Computed values

* Ti2TaC2N (space group P-3m1): LDA volume 9.9 Å³/atom
* rubidium yttrium sulfide (RbYS2) (space group R-3m), under biaxial strain of +1.6% in the (0001) plane: GGA-PBEsol transverse speed of sound in a polycrystal 2.750 km/s, elastic Debye temperature 302.4 K
* antifluorite Li2Se (space group Fm-3m), +1.5% biaxial strain in the (001) plane: GLLB-SC mean electron mass 0.40 m_e
* AlB2N2P (space group I-4m2), -3.6% uniaxial deformation along [100]: GGA-PBEsol lowest optical phonon at the zone centre (negative if imaginary) 275.2 cm⁻¹, mean lattice thermal conductivity at 300 K 100.5 W/(m K), lattice thermal conductivity across the c axis at 300 K 111.1 W/(m K), mean lattice thermal conductivity at 300 K with a single isotope of each element 104.0 W/(m K)
* LuTiN2 (space group P4/mmm): PET-OMAD-S (machine-learned potential) bulk modulus 202 GPa
* AlB2-type ZrB2 (space group P6/mmm): r²SCAN density of states within about 0.2 eV of the Fermi level 0.100 states/eV per atom, Drude plasma energy (mean over directions) 4.510 eV, Drude plasma energy (in the basal plane) 4.582 eV, Drude plasma energy (along c) 4.363 eV, resistivity times mean free path, ρλ (mean over directions) 23.22 10⁻¹⁶ Ω m², resistivity times mean free path, ρλ (in the basal plane) 22.45 10⁻¹⁶ Ω m²
* cubic Laves phase LaAl2 (space group Fd-3m): GGA-PBEsol volume 21.8 Å³/atom
* barium magnesium tungsten sulfide (Ba2MgWS6) (space group Fm-3m): r²SCAN energy of formation -1.47 eV/atom
* TiSi2C3 (space group P3m1): GGA-PBEsol (remark: without LO-TO splitting) top optical phonon 816 cm-1
* NaInO2 (space group R-3m), -0.5% uniaxial strain along [0001]: PET-OMat-S (machine-learned potential) mean lattice thermal conductivity at 300 K 8.399 W/(m K), lattice thermal conductivity across the c axis at 300 K 10.69 W/(m K), lattice thermal conductivity along the c axis at 300 K 3.814 W/(m K), mean lattice thermal conductivity at 300 K with a single isotope of each element 8.407 W/(m K)
* scandium aluminum nitride (ScAl2N3) (space group I-4m2): GGA-PBEsol density 3.342 g/cm³, mean distance to the nearest neighbour 1.942 Å, lattice constant a 3.200 Å, lattice constant c 13.68 Å, mean distance from the Sc site to its 4 nearest neighbours 2.065 Å
* Ba2NBr (space group R-3m), with the lattice vectors of Ba2NCl: r²SCAN mean distance to the nearest neighbour 2.913 Å, mean distance from the Br site to its 6 nearest neighbours 3.358 Å
* Heusler HfPd2Al (space group Fm-3m), at 4 GPa: LDA (remark: without LO-TO splitting) top optical phonon 255 cm-1
* vanadium titanium niobium nitride (VTiNbN3) (space group I4mm): GGA-PBEsol volume 9.5 Å³/atom
* Ag-Al compound AgAl3 (space group Pm-3m): PET-OMAD-S (machine-learned potential) shear modulus (Hill average) 33.17 GPa, Young's modulus (Hill average) 88.73 GPa, elastic constant C11 127.9 GPa, elastic constant C12 72.49 GPa, elastic constant C44 37.40 GPa, Poisson's ratio (Hill average) 0.337
* osmium sulfide (OsS2) (space group Pa-3), with the lattice vectors of FeS2: HSEsol (remark: doubtful: the step to a band edge, which was taken from another method's bands, may not hold here) computed band gap 0.72 eV; vs measured: unstrained OsS2 (pyrite, Pa-3): optical gap 2.0 eV (polycrystal)
* barium calcium antimonide (BaCa2Sb2) (space group P-3m1): GGA-PBEsol bulk modulus 32 GPa
* alpha-GaN, under biaxial strain of +0.75% in the (0001) plane: GGA-PBEsol (remark: doubtful) mean in-plane stress, positive in tension 2.850 GPa
* InGa2PAs2 (space group I-4m2): GGA-PBEsol shear modulus (Hill average) 37.82 GPa, Young's modulus (Hill average) 95.79 GPa, elastic constant C11 126.2 GPa, elastic constant C12 26.99 GPa, elastic constant C13 50.99 GPa
* SrGaSiH (space group P3m1), under biaxial strain of +1% in the (0001) plane: GGA-PBEsol shear modulus (Hill average) 44.23 GPa, Young's modulus (Hill average) 103.3 GPa, elastic constant C11 145.1 GPa, elastic constant C12 30.30 GPa, elastic constant C13 22.87 GPa
* potassium yttrium oxide (KYO2) (space group R-3m), with the lattice vectors of KLaO2: LDA shear modulus (Hill average) 39.67 GPa, Young's modulus (Hill average) 92.25 GPa, elastic constant C11 130.6 GPa, elastic constant C12 20.85 GPa, elastic constant C13 8.54 GPa
* tantalum titanium carbide (TaTiC2) (space group P4/mmm): GGA-PBEsol (remark: doubtful) density of states within about 0.4 eV of the Fermi level 0.298 states/eV per atom, energy of mixing from TaC and TiC in the Fm-3m structure -58.09 meV/atom
* B2 RuGa (space group Pm-3m), pressure: 6 GPa: LDA density of states within about 0.2 eV of the Fermi level 0.837 states/eV per atom, mean Fermi velocity 5.040 10⁵ m/s, Drude plasma energy (mean over directions) 7.814 eV, resistivity times mean free path, ρλ (mean over directions) 5.553 10⁻¹⁶ Ω m²
* ordered Zn0.5Cd0.5Se (space group P-4m2): GGA-PBEsol computed band gap 0.72 eV; vs measured: Zn0.5Cd0.5Se (alloy, F-43m): band gap 2.1 eV (experimental value quoted from Adachi's 2009 compilation)